Computed values

Cs2SiF6 (#225)
functional: r²SCAN
a-axis length: 8.885 Å
crystallographic density Dx: 3.863 g/cc
avg. NN distance rNN: 2.030 Å
expt.: a = 8.89 Å (K2PtCl6 type (J1_1))

PbSn (P2/c)
functional: GGA-PBEsol
a-axis length: 3.223 Å
cell length b: 8.527 Å
length of lattice vector c: 4.463 Å
crystallographic density Dx: 9.379 g/cc
avg. NN distance rNN: 3.044 Å
β (conventional cell): 109.8 deg

ScInAlGaO6 (R3), -2.25% biaxial strain in the (0001) plane
functional: GGA-PBEsol
a-axis length: 5.008 Å
length of lattice vector c: 14.19 Å
crystallographic density Dx: 5.697 g/cc
avg. NN distance rNN: 1.930 Å
shortest Ga–neighbor distance in the first coordination shell: 1.935 Å
longest center-to-vertex distance in the Ga coordination polyhedron: 2.044 Å

NbRhCo2 (P4/mmm)
functional: GGA-PBEsol
a-axis length: 3.699 Å
length of lattice vector c: 3.644 Å
crystallographic density Dx: 10.45 g/cc
avg. NN distance rNN: 2.596 Å

cristobalite-type BAsO4 (I-4), +1.5% biaxial strain in the (001) plane
functional: GGA-PBEsol
a-axis length: 4.590 Å
length of lattice vector c: 6.729 Å
crystallographic density Dx: 3.507 g/cc
avg. NN distance rNN: 1.516 Å
shortest B–neighbor distance in the first coordination shell: 1.475 Å
longest center-to-vertex distance in the B coordination polyhedron: 1.475 Å
expt.: unstrained BAsO4 (tetragonal, I-4): a = 4.467, c = 6.79 Å, density 3.64 g/cm³ (298 K)

WRh3 (#194)
functional: GGA-PBE
a-axis length: 5.505 Å
length of lattice vector c: 4.375 Å
crystallographic density Dx: 14.25 g/cc
avg. NN distance rNN: 2.703 Å
shortest W–neighbor distance in the first coordination shell: 2.703 Å
longest center-to-vertex distance in the W coordination polyhedron: 2.752 Å
expt.: a = 5.453, c = 4.35 Å (diffraction)

W3MoO12 (I4mm), -0.8% uniaxial strain along [001]
functional: r²SCAN
a-axis length: 7.521 Å
length of lattice vector c: 7.900 Å
crystallographic density Dx: 6.240 g/cc
avg. NN distance rNN: 1.821 Å
shortest Mo–neighbor distance in the first coordination shell: 1.724 Å
longest center-to-vertex distance in the Mo coordination polyhedron: 1.895 Å

MnAu (#12), -1% equibiaxial strain in (100)
functional: GGA-PBEsol
a-axis length: 4.875 Å
cell length b: 2.904 Å
crystallographic density Dx: 13.58 g/cc
avg. NN distance rNN: 2.730 Å
shortest Au–neighbor distance in the first coordination shell: 2.730 Å
longest center-to-vertex distance in the Au coordination polyhedron: 2.904 Å

Mg2Cd2HgS5 (#160), ε_[0001] = -1.5%, uniaxial
functional: GGA-PBEsol
a-axis length: 4.106 Å
length of lattice vector c: 49.07 Å
crystallographic density Dx: 4.410 g/cc
avg. NN distance rNN: 2.479 Å
shortest S–neighbor distance in the first coordination shell: 2.432 Å
longest center-to-vertex distance in the S coordination polyhedron: 2.537 Å

Be4I5Br3 (#1), -0.5% equibiaxial strain in (001)
functional: r2SCAN+D3(BJ)
a-axis length: 6.887 Å
cell length b: 6.910 Å
length of lattice vector c: 8.362 Å
crystallographic density Dx: 3.958 g/cc
avg. NN distance rNN: 2.286 Å
shortest Br–neighbor distance in the first coordination shell: 2.191 Å

K2NaAlF6 (Fm-3m), -1.5% biaxial strain in the (111) plane
functional: GGA-PBEsol
a-axis length: 8.072 Å
crystallographic density Dx: 3.060 g/cc
avg. NN distance rNN: 2.060 Å
shortest F–neighbor distance in the first coordination shell: 1.815 Å
longest center-to-vertex distance in the F coordination polyhedron: 1.815 Å
strain along the (111) plane normal: 1.160 %
expt.: unstrained K2NaAlF6 (cubic elpasolite, Fm-3m): a = 8.122 Å; unstrained K2NaAlF6 (elpasolite, Fm-3m): density 2.99 g/cm³ (given as specific gravity)

Ga5AlAs6 (#8), +1% equibiaxial strain in (001)
functional: r²SCAN
a-axis length: 15.03 Å
cell length b: 4.038 Å
length of lattice vector c: 9.494 Å
crystallographic density Dx: 4.949 g/cc
avg. NN distance rNN: 2.457 Å
shortest Ga–neighbor distance in the first coordination shell: 2.449 Å

15R-ZnS
functional: GGA-PBEsol
a-axis length: 3.787 Å
length of lattice vector c: 46.48 Å
crystallographic density Dx: 4.205 g/cc
avg. NN distance rNN: 2.320 Å
shortest S–neighbor distance in the first coordination shell: 2.319 Å
longest center-to-vertex distance in the S coordination polyhedron: 2.325 Å
expt.: a = 3.82, c = 46.8 Å (15R, hexagonal axes); ZnS (wurtzite, P63mc): density 4.1 g/cm³ (300 K)

SrSc2NbO6 (#155)
functional: GGA-PBE
a-axis length: 5.703 Å
length of lattice vector c: 14.01 Å
crystallographic density Dx: 4.624 g/cc
avg. NN distance rNN: 2.016 Å

Sc2TaVO8 (I-4), +1.5% biaxial strain in the (001) plane
functional: r²SCAN
a-axis length: 5.009 Å
length of lattice vector c: 10.42 Å
crystallographic density Dx: 5.713 g/cc
avg. NN distance rNN: 1.875 Å
shortest O–neighbor distance in the first coordination shell: 1.734 Å
longest center-to-vertex distance in the O coordination polyhedron: 2.202 Å

Cs6OCl4 (R-3c), +2% uniaxial strain along [0001]
functional: GGA-PBEsol
a-axis length: 13.06 Å
length of lattice vector c: 16.85 Å
crystallographic density Dx: 3.824 g/cc
avg. NN distance rNN: 3.052 Å
shortest Cl–neighbor distance in the first coordination shell: 3.425 Å
longest center-to-vertex distance in the Cl coordination polyhedron: 3.807 Å
expt.: unstrained Cs6OCl4 (R-3c): a = 13.247, c = 16.58 Å (diffraction)